First-principles data

compound	space group	functional	remark	computed energy gap [eV]	observed
Cs$_{3}$In$_{2}$PuBr$_{9}$	C2/m	HSE06	-	0.00	-
BaCaMgSbAs	Cmc2$_{1}$	HSE06	-	1.12	-
Li$_{2}$MnNpS$_{4}$	P2/m	HSE06	-	1.81	-
GeSiCl	P-3m1	HSE06	-	1.78	-
SrCa$_{2}$Au$_{2}$	P4/mbm	r²SCAN	-	0.00	-
La$_{2}$RhPtIn$_{4}$	Amm2	r²SCAN	-	0.00	-
Ba$_{2}$FeTeO$_{6}$	I4/mmm	HSE06	-	1.71	-
LaTaN$_{3}$	C2/m	HSE06	-	0.00	-
Cs3CdMn2Cl9	P-3m1	HSE06	-	4.10	-
GeAs	R3m	r2SCAN+rVV10	-	0.00	GeAs (monoclinic layered, C2/m): band gap = 0.8 eV (single crystal, 77 K, scanning tunnelling spectroscopy)
Rb2Li2PuO6	R-3m	HSE06	-	2.49	-
Sr$_{2}$RhH$_{7}$	C2/c	HSE06	-	3.69	-
Ba$_{3}$Lu$_{2}$UO$_{9}$	P-3m1	HSE06	-	3.49	-
Er$_{2}$Co$_{3}$Ge$_{5}$	C2/c	r²SCAN	4f levels left out	0.00	-
Dy$_{2}$Au$_{2}$Sn	P4$_{2}$/mnm	HSE06	4f levels left out	0.00	-
Ba$_{2}$Pd$_{6}$ZnBi	C2/m	r²SCAN	-	0.00	-